{"formula": "ZrSe2", "sg": "P42/nmc", "xc": "HSE06@PBE", "computed direct band gap [eV]": 1.490, "measured": "ZrSe2 (P-3m1): smallest direct gap 1.61 eV"}
{"formula": "α-TiNBr", "sg": "Pmmn", "xc": "DFT-LDA", "V/N [Å³/atom]": 17.0, "measured": "volume 18.26 Å³/atom (diffraction)"}